Computed values

When GaP (F-43m) is measured, the density is 4.1 g/cm³. With DFT-PBEsol, we obtain for NaCl-type gallium monophosphide a mass per unit volume of 5.080 g/cm^3, a nearest-neighbor distance averaged over all atoms of 2.544 Å, a length of lattice vector a of 5.087 Å and a shortest Ga–X distance (X any atom) of 2.544 Å.
With DFT-r2SCAN, we obtain for Ge2ZrHfO6 in Amm2 a mass per unit volume of 6.079 g/cm^3, a nearest-neighbor distance averaged over all atoms of 1.940 Å, a length of lattice vector a of 8.000 Å, a cell length b of 5.790 Å, a cell length c of 6.026 Å and a mean distance d_avg of the 6 nearest atoms from the Hf site of 2.088 Å.
With DFT-PBEsol, we obtain for RbAlH4 in I-4m2 a mass per unit volume of 1.971 g/cm^3 and a cell length c of 4.134 Å.
Calculations on Cd6SeTe5 in P3m1 with DFT-PBEsol yield a mass per unit volume of 5.777 g/cm^3, a nearest-neighbor distance averaged over all atoms of 2.769 Å, a length of lattice vector a of 4.548 Å, a cell length c of 22.33 Å and a mean distance d_avg of the 4 nearest atoms from the Cd site of 2.788 Å.
Experimentally, Ge (Ia-3) has a density of 5846 kg/m³ (δ, cubic, metastable, decompressed from high pressure) and a = 6.932 Å. Calculations on germanium-IV with DFT-PBE yield a mass per unit volume of 5.475 g/cm^3, a nearest-neighbor distance averaged over all atoms of 2.477 Å, a length of lattice vector a of 7.064 Å and a shortest Ge–X distance (X any atom) of 2.477 Å.
With DFT-PBEsol, we obtain for Cd2STe in R3m a mass per unit volume of 5.449 g/cm^3, a nearest-neighbor distance averaged over all atoms of 2.599 Å, a length of lattice vector a of 4.352 Å, a cell length c of 21.43 Å and a mean distance d_avg of the 4 nearest atoms from the Cd site of 2.676 Å.
With DFT (LDA), we obtain for MnPd3B2C2 in P-6m2 a mass per unit volume of 8.779 g/cm^3, a nearest-neighbor distance averaged over all atoms of 1.919 Å, a length of lattice vector a of 3.324 Å, a cell length c of 8.300 Å and a mean distance d_avg of the 6 nearest atoms from the Pd site of 2.241 Å.
In experiments on MgCN2 (R-3m), a = 3.273, c = 14.128 Å (powder X-ray diffraction). With DFT-r2SCAN, we obtain for MgCN2 in R-3m a mass per unit volume of 2.471 g/cm^3, a nearest-neighbor distance averaged over all atoms of 1.467 Å, a length of lattice vector a of 3.255 Å, a cell length c of 14.13 Å and a mean distance d_avg of the 6 nearest atoms from the Mg site of 2.193 Å.
In the lab, Ni (α) shows a density of 8.9 g/cm³ (293 K). With DFT-PBEsol, we obtain for Ni in P6/mmm a mass per unit volume of 9.197 g/cm^3, a nearest-neighbor distance averaged over all atoms of 2.305 Å, a length of lattice vector a of 3.927 Å, a cell length c of 2.380 Å and a shortest Ni–X distance (X any atom) of 2.267 Å.
Experimentally, Ag (phase not stated) has a density of 10.5 g/cm³ (293 K, cubic). Calculations on Ag (metallic silver) in I4/mmm with DFT-PBEsol yield a mass per unit volume of 10.67 g/cm^3, a nearest-neighbor distance averaged over all atoms of 2.803 Å, a length of lattice vector a of 3.359 Å, a cell length c of 2.976 Å and a shortest Ag–X distance (X any atom) of 2.803 Å.
With DFT-PBEsol, we obtain for CoHg3O4 in Cm a mass per unit volume of 9.672 g/cm^3, a nearest-neighbor distance averaged over all atoms of 1.981 Å, a length of lattice vector a of 11.84 Å, a cell length b of 6.396 Å, a cell length c of 8.126 Å and a cell angle beta (conventional cell) of 126.0 deg.
When NaNbO3 (P4/mbm) is measured, a = 5.564, c = 3.943 Å (phase II, tetragonal, 873 K). When NaNbO3 (lueshite, Pbcm) is measured, the density is 4.44 g/cm³. With DFT-PBE, we obtain for T2-phase sodium metaniobate a mass per unit volume of 4.446 g/cm^3, a nearest-neighbor distance averaged over all atoms of 2.105 Å, a length of lattice vector a of 5.542 Å, a cell length c of 3.986 Å and a shortest Nb–X distance (X any atom) of 1.993 Å.
Calculations on ZrGe2SiO8 in Amm2 with DFT-PBE yield a mass per unit volume of 5.289 g/cm^3, a nearest-neighbor distance averaged over all atoms of 1.875 Å, a length of lattice vector a of 6.460 Å, a cell length b of 12.97 Å and a cell length c of 5.885 Å.
Calculations on BaPbRu2O6 in Imm2 with DFT-PBE yield a mass per unit volume of 8.235 g/cm^3, a nearest-neighbor distance averaged over all atoms of 2.135 Å, a length of lattice vector a of 5.678 Å, a cell length b of 7.992 Å, a cell length c of 5.712 Å and a mean distance d_avg of the 5 nearest atoms from the Ba site of 2.718 Å.
With rVV10, we obtain for Y2Ge2Te5 in P3m1 (P3m1 ordering, 43% unlike pairs) a mass per unit volume of 5.440 g/cm^3 and a nearest-neighbor distance averaged over all atoms of 2.987 Å.
In experiments on ZnSb (Pbca), the density is 6.384 g/cm³ (orthorhombic, specific gravity) and a = 6.205, b = 7.746, c = 8.103 Å (orthorhombic ZnSb, 300 K, powder XRD, on the paper's own axes). With DFT (LDA), we obtain for orthorhombic zinc monoantimonide a mass per unit volume of 6.715 g/cm^3, a nearest-neighbor distance averaged over all atoms of 2.604 Å, a length of lattice vector a of 6.106 Å, a cell length b of 7.588 Å, a cell length c of 7.991 Å and a mean distance d_avg of the 5 nearest atoms from the Zn site of 2.672 Å.